Calculated properties

PdSeS (P21/c) (-0.5% biaxial strain in the (001) plane) was studied in rev-vdW-DF2, where its lattice constant a equals 5.726 Å, its lattice constant b equals 7.359 Å, its lattice constant c equals 5.700 Å, its density equals 6.014 g/cm³, its mean distance to the nearest neighbour equals 2.299 Å and its shortest distance from Pd to its first shell of neighbours equals 2.373 Å.

Within HSE06, GeSiCSn (Pmn21) (-2% uniaxial strain along [001]) is found to have a computed band gap of 0.8 eV.

Within optB86b-vdW, Bi1 Ca2 Nb1 O6 (P4/mmm) (remark: doubtful: it includes the strain energy of another functional's geometry) is found to have a formation energy of -2.3 eV/atom.

Within PBE, monoclinic Ga$_{2}$S$_{3}$ (Cc) is found to have a density of 3.422 g/cm³, a lattice constant a of 6.513 Å, a lattice constant b of 11.46 Å, a lattice constant c of 6.465 Å, a β of the conventional cell of 108.6 ° and a mean distance from the S site to its first shell of neighbours of 2.334 Å. In experiments on Ga2S3 (Cc), the density is 3.77 g/cm³ (monoclinic, wurtzite superstructure) and a = 11.121, b = 6.409, c = 7.012 Å (powder, synchrotron X-ray diffraction, on the paper's own axes).

Mo5 W1 (P4/mmm) (uniaxial strain ε = -0.8% along [001]) was studied in PBEsol, where its lattice constant a equals 3.142 Å, its lattice constant c equals 9.334 Å, its density equals 11.96 g/cm³, its mean distance to the nearest neighbour equals 2.711 Å, its shortest distance from Mo to its first shell of neighbours equals 2.709 Å and its longest distance from Mo to its first shell of neighbours equals 2.715 Å.

Within PET-OMAD-S (machine-learned potential), B3 Ir2 (C2/m) (uniaxial strain ε = +1.5% along [001]) is found to have an energy relative to the unstrained cell of 1.749 meV/atom and a uniaxial stress, positive in tension of 3.733 GPa.

Within LDA, Ge1 Hg1 Se1 Te1 (P4/mmm) is found to have an elastic Debye temperature of 215.6 K.

Within PBE+U, K1 La1 O4 V1 (Pbcm) is found to have a formation energy of -3.0 eV/atom.

C2 Mo1 W1 (P6$_{3}$/mmc) was studied in PBEsol, where its volume equals 10 Å³/atom.

Rb2NaBiF6 (P4/mmm) was studied in PBE+D4, where its formation energy equals -2.6 eV/atom.

GeBiSbTe4 (P2/m) (+3% biaxial strain in the (100) plane) was studied in PBE, where its lattice constant a equals 7.291 Å, its lattice constant b equals 4.477 Å, its lattice constant c equals 14.07 Å, its density equals 6.764 g/cm³, its mean distance to the nearest neighbour equals 2.978 Å and its shortest distance from Te to its first shell of neighbours equals 2.919 Å.

Within PET-OMat-S (machine-learned potential), Cd4Hg2SSe5 (P3m1) (-1% uniaxial strain along [0001]) is found to have a volume of 29 Å³/atom.

Within r2SCAN, Ru3 Si2 Th1 (P6/mmm) (+1% isotropic strain within the (11$\bar{2}$0) plane) is found to have a density of states within about 0.2 eV of the Fermi level of 0.589 states/eV per atom, an energy relative to the unstrained cell of 4.169 meV/atom and a mean in-plane stress, positive in tension of 3.741 GPa.

Within PBEsol, Hf1 O8 V3 (Pmmm) (+4.5% isotropic strain within the (001) plane) is found to have a longest distance from V to its first shell of neighbours of 2.121 Å and a strain normal to the (001) plane of -1.829 %.

Ge1 Si2 (C2/c) was studied in PBE, where its shortest distance from Si to its first shell of neighbours equals 2.356 Å and its longest distance from Si to its first shell of neighbours equals 2.438 Å.

Pb1 S2 Sb2 Te2 (R$\bar{3}$m) was studied in rVV10, where its volume equals 30 Å³/atom.